Simulation summary

* Hf3ZrO8 (Pmm2, #25), biaxially strained by +2.25% in the (100) plane, cell otherwise fixed: GGA-PBEsol calculated energy gap 4.32 eV
* LiCaGa (P-6m2, #187), cell parameters taken from LiCaSn: AM05 (remark: doubtful) mean density of states in a window of roughly ±0.2 eV centred on EF 0.822 states/eV per atom
* β-indium monoselenide, +1.6% (0001) biaxial strain: PBE+D3(BJ) V/N 30.1 Å³/atom
* Zn2CdTe3 (Cmc21, #36): MACE-MPA-0 (machine-learned potential) bulk modulus B0 43 GPa
* Ga3PAs2 (Imm2, #44): GFN1-xTB (tight binding) softest optical mode frequency at q = 0 (negative if unstable) 64.54 cm⁻¹
* NbMoSe4, freestanding sheet: GGA-PBE calculated energy gap 0.00 eV
* Co2ZrPt2 (I4/mmm, #139): r²SCAN total magnetic moment per atom 0.71 Bohr magnetons per atom
* CaSrNb2O6 (P4/mmm, #123): GGA-PBEsol isotropic shear modulus μ (Hill approximation) 77.70 GPa, VRH-averaged elastic modulus E 205.3 GPa, elastic stiffness constant C11 394.8 GPa, elastic stiffness constant C12 87.38 GPa, elastic stiffness constant C13 91.15 GPa, elastic stiffness constant C33 390.2 GPa
* Ga3PO7 (R3m, #160), biaxially strained by +3% in the (0001) plane, cell otherwise fixed: GGA-PBE average electron effective mass 0.30 m₀
* Ba2SnPbO6 (P4/mmm): MACE-MPA-0 (machine-learned potential) V/N 15.6 Å³/atom
* FePtPdNi (Pmmm, #47), biaxially strained by -3.6% in the (010) plane, cell otherwise fixed: GGA-PBE mean density of states in a window of roughly ±0.2 eV centred on EF 0.860 states/eV per atom, ⟨vF⟩ 3.253 10⁵ m/s, spin polarization P close to the Fermi level -52.74 %, maximum atom-resolved spin moment 3.070 μB, strain energy 53.89 meV atom⁻¹, average in-plane normal stress (+ tensile, − compressive) -19.04 GPa
* In3Li5O4 (C2/m, #12): MACE-MPA-0 (machine-learned potential) (remark: without LO-TO splitting) maximum zone-center phonon frequency (no LO-TO splitting) 708 cm⁻¹
* rock-salt aluminum antimonide (Fm-3m, #225): optB88-vdW (remark: without LO-TO splitting) maximum zone-center phonon frequency (no LO-TO splitting) 125 cm⁻¹; vs observed: AlSb (F-43m): highest zone-centre phonon = 319 cm⁻¹ (infrared reststrahlen reflectivity)
* ZnGeN2 (R3m), -1% uniaxial strain along [0001]: GGA-PBEsol unit-cell parameter a 3.190 Å, lattice constant c 15.60 Å, density 6.016 g cm⁻³, mean nearest-neighbor separation 1.870 Å, maximum distance from N to its first-shell neighbors 2.063 Å, average Poisson strain 0.219 %
* In5Ga2NAs6 (R3m, #160): PET-OMAD-S (machine-learned potential) V/N 24.7 Å³/atom
* SrV2Ta2O9 (Cmc21, #36): PBE+U V/N 13.7 Å³/atom
* AsInP2 (Cm): PET-OMat-S (machine-learned potential) formation enthalpy 0.09 eV atom⁻¹
* rhombohedral BaTiO3 (R3m): GGA-PBE (remark: without LO-TO splitting) maximum zone-center phonon frequency (no LO-TO splitting) 541 cm⁻¹; vs observed: highest zone-centre phonon = 522 cm⁻¹ (single crystal, Raman scattering)
* Zr2TiVSi4 (Pmm2, #25): GGA-PBEsol V/N 15.9 Å³/atom
* CaSrTi2O6 (P4/mmm, #123), cell parameters taken from PbSrTi2O6: PW91 calculated energy gap 1.80 eV
* Sr3Te2O9 (R-3c): DFT-LDA density 6.070 g cm⁻³, mean nearest-neighbor separation 2.075 Å, unit-cell parameter a 9.669 Å, lattice constant c 13.42 Å, mean distance between the tellurium site and the 3 closest atoms 1.865 Å
* C14 TiFe2, -1% (11-20) biaxial strain: EAM (force field) strain energy 2.665 meV atom⁻¹, average in-plane normal stress (+ tensile, − compressive) -3.220 GPa
* Zn3SeTe2 (P3m1, #156): PET-OMAD-S (machine-learned potential) softest optical mode frequency at q = 0 (negative if unstable) 38.22 cm⁻¹
* gamma-ZrH (P42/mmc), at 3 GPa: r²SCAN mean density of states in a window of roughly ±0.2 eV centred on EF 0.462 states/eV per atom, ⟨vF⟩ 4.013 10⁵ m/s